DFT results

We ran PBEsol on Pb5Se2Sn2Te5 [R3m] and found that its calculated energy gap is 0.2 eV.
We ran PBEsol on Hg2MgS3 [Cc] and found that its calculated energy gap is 0.6 eV.
When SiSe2 [P-3m1] is calculated with HSE06+D3(BJ), the calculated energy gap is 1.1 eV. Measurements on SiSe2 (phase not stated) find a band gap of 2.4 eV.
When PbSb2O6 [Pmma] is calculated with M08-SO, the calculated energy gap is 6.4 eV. In the lab, PbSb2O6 (P-31m) shows a band gap of 3.54 eV (powder, UV-vis diffuse reflectance).
When C26H18Se2 [P-1] (at 2 GPa) is calculated with r2SCAN+D3(BJ), the calculated energy gap is 1.9 eV.
When BaCaHg2As2 [P-3m1] is calculated with r2SCAN+D3(BJ), the calculated energy gap is 0.0 eV.
We ran HSE06 on Ge2Mg2STe3 [P4/mmm] and found that its calculated energy gap is 0.2 eV.
We ran DD-r2SCANH on C4H12I4N2 [P-1] (pressure: 3 GPa) and found that its calculated energy gap is 3.3 eV.
We ran LDA on O2SYb2 [P-3m1] (pressure: 6 GPa) and found that its calculated energy gap is 0.0 eV.
We ran MS1 on Nb2CoAl4 [Cm] (no spin) and found that its calculated energy gap is 0.0 eV.
When MoW3Te8 [Cm] is calculated with rVV10, the calculated energy gap is 0.0 eV.
When CdO [Fm-3m] is calculated with LDA+U, the calculated energy gap is 0.0 eV. Experiment gives it an optical gap of 2.3 eV (direct).
When Zr6FeIn5 [Immm] is calculated with HSE06, the calculated energy gap is 0.0 eV.
When CaMgF4 [Cmcm] is calculated with HSE06, the calculated energy gap is 8.2 eV.
We ran HSE06+D3 on S5Se3Sn2Zr2 [P3m1] (pressure: 2 GPa) and found that its calculated energy gap is 1.2 eV.
We ran r2SCAN on S4SbSr [P-1] (biaxially strained by +3% in the (001) plane) and found that its calculated energy gap is 1.3 eV.